compound & symmetry & case & functional & result & measured \\
\hline
GeSi7C8 & R3m & +0.8% biaxial strain in the (0001) plane & r2SCAN+rVV10 & volume 10.6 A^3/atom & - \\
NbP & Pnma & - & GGA-PBEsol & ρ_calc 6.491 g/cc; ⟨dNN⟩ 2.481 angstrom; lattice constant a 5.961 angstrom; b 3.297 angstrom; unit-cell edge length c 6.451 angstrom; mean Nb-site bond distance (CN = 6) 2.562 angstrom & NbP (tetragonal, I41md): density 6.54 g/cm³ (theoretical density) \\
orthorhombic AlIn3Sb2Bi2 & Fmm2 & -1% uniaxial strain along [010] & MACE-MPA-0 (machine-learned potential) & volume 31.9 A^3/atom & - \\
Ni3Fe & C2/m & +1% biaxial strain in the (001) plane & GGA-PBE & volume 11.2 A^3/atom & unstrained Ni3Fe (Pm-3m): volume 11.14 Å³/atom (diffraction) \\